PBEsol predicts that Li2Al2SeTe3 [C2] has a bulk modulus of 32 GPa.
PBEsol predicts that MgAg2GeS4 [P-42m] has a bulk modulus of 66 GPa.
PBEsol gives Ca6Ni3PdRh2 [Immm] a bulk modulus of 65 GPa.
MACE-MPA-0 (machine-learned potential) predicts that CHf6O2 [P-31m] has a bulk modulus of 173 GPa.
r2SCAN predicts that ordered Cs0.5Rb0.5InI3 [Cm] has a bulk modulus of 4 GPa.
PBEsol gives AuMgSb [F-43m] a bulk modulus of 80 GPa.
HISS predicts that RbCdIrBr6 [P312] has a bulk modulus of 16 GPa.
r2SCAN predicts that IrRuSc2 [Fm-3m] has a bulk modulus of 168 GPa.
MACE-MPA-0+D3(BJ) (machine-learned potential) gives ordered Lu2S2Te0.5Se0.5 [C2/m] a bulk modulus of 48 GPa.
PBEsol predicts that BaK2O4Pt [I-4m2] has a bulk modulus of 60 GPa.
AM05 predicts that AlCsSi [P-6m2] has a bulk modulus of 32 GPa.
PET-OMat-S (machine-learned potential) gives Ca2Cu3Ga [Cm] a bulk modulus of 57 GPa.
PET-OMat-S (machine-learned potential) gives Al2RuY [Cmcm] a bulk modulus of 88 GPa.
PBEsol predicts that ordered Hg0.4Zn0.6Se0.8Te0.2 [R3m] has a bulk modulus of 54 GPa.
PET-OMat-S (machine-learned potential) predicts that CoZn2 [P-3m1] has a bulk modulus of 106 GPa.
PET-OMat-S (machine-learned potential) predicts that Co3MgNiSc [R3m] has a bulk modulus of 124 GPa.
PET-OMAD-S (machine-learned potential) gives cubic TiS2 [Fd-3m] a bulk modulus of 49 GPa. Measurements on TiS2 (P-3m1) find a bulk modulus of 45.9 GPa.
PBEsol predicts that ordered BeSiP0.5As1.5 [C2] has a bulk modulus of 86 GPa.
PBEsol gives AlInSe6Zn3 [R3] a bulk modulus of 43 GPa.
PET-OMAD-S+D3(BJ) (machine-learned potential) predicts that GaInSe3TeZn [P1] has a bulk modulus of 40 GPa.
PET-OMat-S (machine-learned potential) gives AgCo4Ta [F-43m] a bulk modulus of 179 GPa.
PBEsol gives Al2In3N2P3 [R3m] a bulk modulus of 89 GPa.
PBEsol gives PtRh2 [I4/mmm] a bulk modulus of 293 GPa. In the lab, Rh0.66Pt0.33 (fcc solid solution, Fm-3m) shows a bulk modulus of 259 GPa (300 K, synchrotron XRD in diamond anvil cell).
HSE06 predicts that WTiC2 [P31m] has a bulk modulus of 262 GPa.